Calculated properties

| crystal | space group | experiment | theory | atomic volume [Å^3/atom] |
|---|---|---|---|---|
| monoclinic SmNbO4 | - | - | HSE06+D3 | 12.5 |
| TaCl3 | C2/m, no. 12 | TaCl3 (Fd-3m): volume = 41.17 Å³/atom (diffraction) | HSE06 hybrid DFT | 27.1 |